Computed values

intermetallic Ta2NbRu (Fm-3m, no. 225) by DFT-r2SCAN -> bulk modulus 234 GPa
potassium rhenium oxide (K2ReO3) (Immm, no. 71) by DFT-PBEsol -> atomic volume 17.7 Å³ per atom
intermetallic PdSn2 (P4/mbm, no. 127) by DFT-r2SCAN -> atomic volume 22.1 Å³ per atom [observed: PdSn2 (I41/acd): volume = 21.37 Å³/atom (diffraction)]
Sc2TiCO2 (P63/mmc, no. 194), (10-13)-oriented surface by DFT-r2SCAN -> γ_surf 1.53 J m⁻²
cesium dysprosium selenide (CsDySe2) (R-3m, no. 166) by the Hubbard-I limit (on PBEsol, with multiplets scaled to measurement) -> f-ion valence in the Hubbard-I approximation 3, Hubbard-I excitation energy for fⁿ → fⁿ⁺¹ + valence-band hole 3.5 eV
cesium potassium barium oxide (CsKBa4O5) (P2/m, no. 10) by G₀W₀@r2SCAN -> theoretical fundamental band gap from G₀W₀ 2.65 eV
intermetallic Ir3CuBe4 (Im-3m, no. 229) by DFT-r2SCAN -> atomic volume 10.6 Å³ per atom
thallium barium oxide (Tl2Ba2O3) (R-3m, no. 166) by r2SCAN+rVV10 -> mean specific surface energy of the Wulff polyhedron 0.33 J m⁻², proportion of the equilibrium particle surface occupied by the dominant facet type 46 %, degree of flatness of the equilibrium particle shape 2.12, Wulff shape elongation 1, degree of sphericity of the equilibrium crystal habit 0.79, energy of formation for a particle 5 nanometres in size -1.844 eV/atom